When monoclinic WTaGe2 in Pm is calculated with LDA, the mean atomic volume is 16.0 Å3/atom.
We ran PBEsol on Al3B3As4Sb2 in P3m1 (+1.5% biaxial strain in the (0001) plane, other dimensions held) and found that its lowest optical-branch frequency at the BZ center (negative for an imaginary mode) is 40.40 cm-1.
We ran HSE06 on cubic AlCo3 in Fm-3m and found that its lowest optical-branch frequency at the BZ center (negative for an imaginary mode) is -454.9 cm-1.
When rhombohedral Ga4BP4Sb in R3m (at 3 gigapascals) is calculated with r²SCAN, the a-axis lattice constant is 3.783 Å, the unit cell dimension c is 46.99 Å, the ρ is 4.578 g/cm^3, the average nearest-neighbor distance is 2.298 Å, the shortest bond length from Ga to its first coordination sphere is 2.296 Å and the maximum distance from Ga to its first-shell neighbors is 2.482 Å.
We ran r²SCAN on tetragonal Pd2VNb in P4/mmm (constrained to the TaNbPd2 lattice) and found that its lowest optical-branch frequency at the BZ center (negative for an imaginary mode) is 84.94 cm-1.
We ran r²SCAN on rhombohedral Al4CdAs4S in R3m ((0001) in-plane biaxial strain of +0.75%) and found that its perpendicular strain ε_⊥ along the (0001) normal is -0.399 %.
When trigonal PbNa2Se2 in P-3m1 is calculated with LDA (remark: doubtful: it includes the strain energy of another functional's geometry), the E_form is -0.81 eV/atom.
When orthorhombic AlZrB4 in Pmmm (superlattice with 1/1 periodicity) is calculated with HSE06, the E_form is -0.50 eV/atom.
We ran LAK on L10 FeNi and found that its total magnetic moment per atom is 1.83 μB/atom. In experiments on FeNi (alloy, Fm-3m), the saturation moment per atom is 1.64 μB (magnetic induction).
We ran PBEsol on SrNiSn2Si in I4mm and found that its mean atomic volume is 21.4 Å3/atom.
When tetragonal GaAlNa2S4 in I-42m is calculated with SevenNet-l3i5+D3(BJ) (machine-learned potential), the C44 is 19.93 GPa, the Hill-averaged Poisson ratio is 0.261, the longitudinal sound velocity v_l (polycrystalline) is 4.852 km/s, the transverse acoustic velocity v_T in polycrystalline form is 2.759 km/s and the Debye temperature (elastic) is 341.4 K.
We ran HSE06 on hexagonal GaTi4C2Se in P-6m2 and found that its E_form is -1.05 eV/atom.
When tetragonal Rb3CsTe2 in P-4m2 is calculated with LDA, the conduction-band effective mass is 0.29 m_0.
When tetragonal SnCd2SiAs4 in I-42m (+1.2% uniaxial strain parallel to [100]) is calculated with r²SCAN, the D(E) averaged from about 0.2 eV below to about 0.2 eV above E_F is 0.049 states/eV per atom, the energy relative to the unstrained structure is 0.556 meV per atom and the uniaxial stress σ (positive in tension) is 0.573 GPa.
We ran SevenNet-l3i5 (machine-learned potential) on Y6PO12 in R-3 and found that its K_0 is 138 GPa.
When orthorhombic Y4OS3 in Cmmm is calculated with MACE-MPA-0 (machine-learned potential), the G_H is 54.28 GPa, the Hill-averaged Young's modulus is 137.3 GPa, the Hill-averaged Poisson ratio is 0.265, the longitudinal sound velocity v_l (polycrystalline) is 5.845 km/s, the transverse acoustic velocity v_T in polycrystalline form is 3.305 km/s and the Debye temperature (elastic) is 406.3 K.
We ran LDA on monoclinic Al2Ga2N3As in Pm (remark: doubtful: it includes the strain energy of another functional's geometry) and found that its E_form is -0.77 eV/atom.
When rhombohedral Cd5STe4 in R3m (-0.8% uniaxial strain parallel to [1-100]) is calculated with Stillinger-Weber (force field), the energy relative to the unstrained structure is 0.386 meV per atom and the uniaxial stress σ (positive in tension) is -0.474 GPa.
When rhombohedral AlIrMo3Nb3 in R3 is calculated with r²SCAN (remark: doubtful), the intrinsic resistivity at 300 K is 243.9 μΩ·cm.
When cubic GaMgLi2 in Fm-3m is calculated with PBEsol, the C44 is 46.35 GPa, the direction-averaged Drude plasma frequency is 6.683 eV, the direction-averaged resistivity scaling figure of merit (ρ_0λ) is 10.60 10⁻¹⁶ Ω m² and the Hill-averaged Poisson ratio is 0.224.
We ran r²SCAN on Mg2LaCu in F-43m and found that its D(E) averaged from about 0.2 eV below to about 0.2 eV above E_F is 0.466 states/eV per atom and its mean carrier speed at the Fermi energy is 3.503 10⁵ m/s.
We ran PBEsol on tetragonal Ag2Na2Cl3Br in P4/mmm and found that its K_0 is 38 GPa.
When CsLi2Sb in Amm2 is calculated with HSE06 (remark: doubtful), the directional harmonic mean hole mass ⟨1/m_h*⟩⁻¹ is 0.380 m_0.
When tetragonal AlB3N4 in P-4m2 is calculated with GW (G₀W₀@HSE06), the calculated minimum direct band gap is 5.391 eV.